Pd$_{3}$Te$_{2}$ (space group Cmcm); r²SCAN; volume: 19.8 Å3/atom
tetragonal InCu<sub>2</sub>BS<sub>4</sub> (space group I-42m); r²SCAN; volume: 17.3 Å3/atom
PtSeSn (space group P2$_{1}$3); r²SCAN; volume: 21.0 Å3/atom
BaSb$_{2}$Sn (space group I4/mcm); r²SCAN; volume: 34.3 Å3/atom
Ca2Ir2Ga (space group C2/c); r²SCAN+rVV10; volume: 20.5 Å3/atom
Al$_{4}$Au$_{4}$La$_{3}$ (space group Immm); r²SCAN; volume: 23.0 Å3/atom
Al$_{7}$GaO$_{48}$Si$_{16}$ (space group P1); r²SCAN+rVV10; volume: 12.0 Å3/atom
Fe$_{3}$MnTi$_{2}$ (space group P6$_{3}$/mmc); r²SCAN; volume: 13.5 Å3/atom
Hf$_{2}$N$_{3}$Y (space group C2/m); r²SCAN; volume: 12.4 Å3/atom
rhombohedral Pr<sub>2</sub>PbI<sub>2</sub> (space group R-3m); r²SCAN+rVV10; volume: 38.8 Å3/atom
Ag$_{3}$Na$_{5}$S$_{4}$ (space group Pccm); r²SCAN; volume: 22.9 Å3/atom
Zr5Al3 (space group P63/mcm); r²SCAN+rVV10; volume: 20.7 Å3/atom
Al$_{4}$C$_{4}$Ge (space group P6$_{3}$mc); r²SCAN; volume: 11.6 Å3/atom
quartz-type gallium orthophosphate; HSE06; volume: 13.3 Å3/atom; vs expt.: volume = 12.60 Å³/atom (173 K, diffraction)
Al$_{2}$N$_{4}$SiZn (space group I$\bar{4}$2m); r²SCAN; volume: 10.3 Å3/atom
Mg16Te8SeS7 (space group I-4); HSEsol; volume: 27.4 Å3/atom
Al$_{6}$FN$_{12}$Zr$_{24}$ (space group Amm2), spin polarisation off; r²SCAN; volume: 15.6 Å3/atom
AlMgPt$_{2}$ (space group Fm$\bar{3}$m); r²SCAN; volume: 14.8 Å3/atom
AlGa$_{2}$N$_{3}$ (space group Imm2); r²SCAN; volume: 11.1 Å3/atom
CuAl15Sn8O32 (space group P1); r²SCAN; volume: 14.0 Å3/atom
Cu8Cd4Sn3RuTe8Se8 (space group Imm2); r²SCAN+rVV10; volume: 26.2 Å3/atom
ScNbSi (space group Pnma); r²SCAN; volume: 18.3 Å3/atom
Be$_{2}$CuGaS$_{4}$ (space group I$\bar{4}$); r²SCAN; volume: 16.3 Å3/atom
BBaBiO$_{4}$ (space group Pnma); r²SCAN; volume: 15.5 Å3/atom
FeUZn$_{2}$ (space group P2$_{1}$/m); r²SCAN; volume: 16.4 Å3/atom
Lu$_{7}$Ni$_{2}$Te$_{2}$ (space group Imm2); GGA-PBEsol; volume: 23.5 Å3/atom; vs expt.: volume = 24.54 Å³/atom (diffraction)
Ba2Si5N8 (space group Pmn21); r²SCAN+rVV10; volume: 12.5 Å3/atom
AlCu$_{5}$Pd$_{4}$ (space group P4/mmm); r²SCAN; volume: 13.0 Å3/atom
NbTc2As (space group Fm-3m); r²SCAN; volume: 14.9 Å3/atom
Co$_{3}$Ga$_{2}$Mn$_{3}$ (space group Pmmm); r²SCAN; volume: 12.8 Å3/atom
cubic dimagnesium germanide; r²SCAN; volume: 21.5 Å3/atom
CaRhAgH6 (space group F-43m); r²SCAN; volume: 9.6 Å3/atom